DFT results

formula	space group	case	functional	volume per atom [A^3/atom]	experiment
Zr4BN3	#221	-	r2SCAN	13	-
Mg2Cu	P-3m1	-	PET-MAD-S 1.6 (machine-learned potential)	18	Mg2Cu (Fddd): volume 18.22 Å³/atom (diffraction)
C16H2Br2F10N4	P-1	at 2 GPa	r2SCAN+D4	11	C16H2Br2F10N4 (P-1) at ambient pressure: volume 12.45 Å³/atom (100 K, diffraction)
SbGa3P2As2	#160	-	PET-OMAD-S (machine-learned potential)	23	-